monoclinic SnSc2Te5 in C2/m; r2SCAN+rVV10; mean atomic volume 31.6 A^3/atom
orthorhombic ordered K0.5Li0.5O in Cmme; r2SCANh; mean atomic volume 12.4 A^3/atom
tetragonal W5Si2 in P4/mbm; r2SCAN meta-GGA; mean atomic volume 14.8 A^3/atom
tetragonal Ta4Os14Th11B2O20 in I4/mmm; r2SCAN meta-GGA; mean atomic volume 14.8 A^3/atom
Y3Cu4 in Cmcm; r2SCAN meta-GGA; mean atomic volume 19.8 A^3/atom
NiRuCl6 in R3; r2SCAN+U+rVV10; mean atomic volume 22.2 A^3/atom
SrFeAsO in P21/m; r2SCAN meta-GGA; mean atomic volume 18.0 A^3/atom
rhombohedral V2TaC2 in R-3m; r2SCAN meta-GGA; mean atomic volume 11.0 A^3/atom
monoclinic RhMnGdSrO6 in Pc; r2SCAN+U; mean atomic volume 11.5 A^3/atom
tetragonal Cu2Y2O5 in P4_2/m; r2SCAN+U; mean atomic volume 11.9 A^3/atom [observed: Cu2Y2O5 (Pna21): volume = 13.07 Å³/atom (diffraction)]
tetragonal NiCrV2 in P4_2/mmc; r2SCAN meta-GGA; mean atomic volume 12.4 A^3/atom
InCr2W2O3F9 in R32; r2SCANh; mean atomic volume 13.3 A^3/atom
CrAg in P4/mmm; r2SCAN meta-GGA; mean atomic volume 16.3 A^3/atom
monoclinic Al2CoSi in C2/m; r2SCAN meta-GGA; mean atomic volume 13.7 A^3/atom
monoclinic Mn2CsSbBr2 in Cm; r2SCAN meta-GGA; mean atomic volume 31.9 A^3/atom
MoP2 in P63/mmc, no spin; r2SCAN+rVV10; mean atomic volume 16.3 A^3/atom
monoclinic NbTa2LaN6 in Cm; r2SCAN meta-GGA; mean atomic volume 13.3 A^3/atom
monoclinic CrY6Ge in P2_1/m; r2SCAN meta-GGA; mean atomic volume 28.9 A^3/atom
CuF2 in Pbca; r2SCAN meta-GGA; mean atomic volume 11.0 A^3/atom [observed: CuF2 (P21/c): volume = 11.45 Å³/atom (diffraction)]
triclinic WP2Se7 in P1; r2SCAN+rVV10; mean atomic volume 26.6 A^3/atom
SiO2 in I-43m; r2SCAN meta-GGA; mean atomic volume 18.7 A^3/atom [observed: SiO2 (P3221): volume = 12.55 Å³/atom (diffraction)]
tetragonal Au2MgS2 in I4_1/a; r2SCAN+rVV10; mean atomic volume 28.0 A^3/atom
Nd4Al2O9 in P21/c; r2SCAN meta-GGA; mean atomic volume 15.1 A^3/atom
BaFe2S4 in Cccm; r2SCAN meta-GGA; mean atomic volume 24.9 A^3/atom
monoclinic Nb2Sr3As4 in P2_1/m; r2SCAN meta-GGA; mean atomic volume 26.7 A^3/atom
CuW2O7 in C2/c; r2SCAN+rVV10; mean atomic volume 11.4 A^3/atom
GaGe2Bi in R3m; r2SCAN meta-GGA; mean atomic volume 27.4 A^3/atom
AgV5O13 in C2/m, no spin; r2SCAN+U+rVV10; mean atomic volume 12.0 A^3/atom
monoclinic Sc2Mn2Se5 in P2/c; r2SCAN+rVV10; mean atomic volume 21.9 A^3/atom
orthorhombic V6SiB in Pmc2_1; r2SCAN meta-GGA; mean atomic volume 12.3 A^3/atom
orthorhombic Nb2O5 in Pmmn, spin-unpolarized; r2SCAN meta-GGA; mean atomic volume 14.0 A^3/atom [observed: Nb2O5 (C2/c): volume = 11.91 Å³/atom (diffraction)]
monoclinic Bi3CrAs in P2_1; r2SCAN+rVV10; mean atomic volume 28.1 A^3/atom